r²SCAN run on ordered SnTe0.25S0.75 (Pm-3m) (remark: doubtful) finished: Hill-averaged shear modulus G_H = 30.82 GPa, Hill Young's modulus E_H = 78.06 GPa, polycrystalline Poisson's ratio ν (Hill average) = 0.266, longitudinal sound speed in the polycrystalline material = 4.216 km s⁻¹, transverse elastic wave velocity in the polycrystal = 2.379 km s⁻¹, Debye temperature Θ_D from the average sound velocity = 263.8 K
PET-MAD-S 1.6 (machine-learned potential) run on h-tungsten trioxide (P6/mmm) finished: Hill-averaged shear modulus G_H = 111.9 GPa, Hill Young's modulus E_H = 275.4 GPa, second-order elastic constant C11 = 365.2 GPa, second-order elastic constant C12 = 90.03 GPa, second-order elastic constant C13 = 24.93 GPa, second-order elastic constant C33 = 527.0 GPa
PET-OMAD-S+D3(BJ) (machine-learned potential) run on ordered AgAl0.5Ga0.5Te2 (I-4) finished: Hill-averaged shear modulus G_H = 16.15 GPa, Hill Young's modulus E_H = 43.96 GPa, highest Γ-point phonon frequency of the simulation cell = 313.2 1/cm, mixing enthalpy with respect to I-42d AgAlTe2 and I-42d AgGaTe2 = 0.840 meV/atom, polycrystalline Poisson's ratio ν (Hill average) = 0.361, longitudinal sound speed in the polycrystalline material = 3.545 km s⁻¹
PBE+U run on cubic perovskite strontium hafnate finished: Hill-averaged shear modulus G_H = 101.0 GPa, Hill Young's modulus E_H = 251.4 GPa, second-order elastic constant C11 = 345.4 GPa, second-order elastic constant C12 = 73.06 GPa, second-order elastic constant C44 = 82.57 GPa, polycrystalline Poisson's ratio ν (Hill average) = 0.244 [lab value: SrHfO3 (Pnma): Young's modulus 219.8 GPa (polycrystal); SrHfO3 (orthorhombic perovskite, Pnma): shear modulus 87.9 GPa (ceramic, 298 K, 91% dense, ultrasonic pulse-echo)]
GGA-PBE run on ScAl5N6 (P31m) finished: Hill-averaged shear modulus G_H = 98.14 GPa, Hill Young's modulus E_H = 249.6 GPa, highest Γ-point phonon frequency of the simulation cell = 738.9 1/cm, polycrystalline Poisson's ratio ν (Hill average) = 0.272, longitudinal sound speed in the polycrystalline material = 9.806 km s⁻¹, transverse elastic wave velocity in the polycrystal = 5.488 km s⁻¹
GGA-PBE run on ordered Mg0.5Cd0.5In2O4 (F-43m) finished: Hill-averaged shear modulus G_H = 50.13 GPa, Hill Young's modulus E_H = 133.0 GPa, highest Γ-point phonon frequency of the simulation cell = 589.0 1/cm, mixing enthalpy with respect to Fd-3m MgIn2O4 and Fd-3m CdIn2O4 = 10.07 meV/atom, polycrystalline Poisson's ratio ν (Hill average) = 0.327, longitudinal sound speed in the polycrystalline material = 5.614 km s⁻¹
SevenNet-0 (machine-learned potential) run on Pb6SSe5 (P2/m) finished: Hill-averaged shear modulus G_H = 19.44 GPa, Hill Young's modulus E_H = 50.66 GPa, polycrystalline Poisson's ratio ν (Hill average) = 0.303
EAM (force field) run on Fe4Ni (I4/mmm) finished: Hill-averaged shear modulus G_H = 74.30 GPa, Hill Young's modulus E_H = 198.5 GPa, second-order elastic constant C11 = 238.9 GPa, second-order elastic constant C12 = 172.9 GPa, second-order elastic constant C13 = 191.6 GPa, second-order elastic constant C33 = 223.7 GPa
PET-OMAD-S (machine-learned potential) run on BaSrPb6 (Fm-3m) finished: Hill-averaged shear modulus G_H = 15.03 GPa, Hill Young's modulus E_H = 39.56 GPa, highest Γ-point phonon frequency of the simulation cell = 114.5 1/cm, polycrystalline Poisson's ratio ν (Hill average) = 0.316, longitudinal sound speed in the polycrystalline material = 2.389 km s⁻¹, transverse elastic wave velocity in the polycrystal = 1.240 km s⁻¹
PET-OMat-S (machine-learned potential) run on Hf4CN2 (I4/mmm) finished: Hill-averaged shear modulus G_H = 121.6 GPa, Hill Young's modulus E_H = 305.6 GPa, second-order elastic constant C11 = 411.1 GPa, second-order elastic constant C12 = 117.5 GPa, second-order elastic constant C13 = 114.0 GPa, second-order elastic constant C33 = 370.4 GPa
GGA-PBEsol run on GaAlInB5N8 (Pm) finished: Hill-averaged shear modulus G_H = 113.0 GPa, Hill Young's modulus E_H = 292.1 GPa, highest Γ-point phonon frequency of the simulation cell = 1217 1/cm, polycrystalline Poisson's ratio ν (Hill average) = 0.293, longitudinal sound speed in the polycrystalline material = 8.986 km s⁻¹, transverse elastic wave velocity in the polycrystal = 4.865 km s⁻¹
GGA-PBEsol run on ordered CdS0.5Te0.5 (P-4m2) finished: Hill-averaged shear modulus G_H = 15.04 GPa, Hill Young's modulus E_H = 41.01 GPa, second-order elastic constant C11 = 76.93 GPa, second-order elastic constant C12 = 30.61 GPa, second-order elastic constant C13 = 43.72 GPa, second-order elastic constant C33 = 60.61 GPa